Calculated properties

We ran HSE06 on Cu2GaAlS4 (Pmn21) and found that its calculated lowest direct bandgap is 2.35 eV.
When BaHf(BO3)2 (R-3c) is calculated with HSE06, the calculated lowest direct bandgap is 6.70 eV, the crystal density is 5.49 g/cm^3 and the energy relative to the most stable decomposition products is -35 meV per atom.
When CuCd2InSe4 (I-4) is calculated with HSE06, the calculated lowest direct bandgap is 1.02 eV. Experiment gives CuCd2InSe4 (alloy, F-43m) a band gap of 1.05 eV.
When Ra2SiS4 (Pnma) is calculated with r2SCANh, the calculated lowest direct bandgap is 3.76 eV, the calculated band gap including spin-orbit coupling is 3.75 eV, the crystal density is 4.78 g/cm^3 and the energy relative to the most stable decomposition products is 53 meV per atom.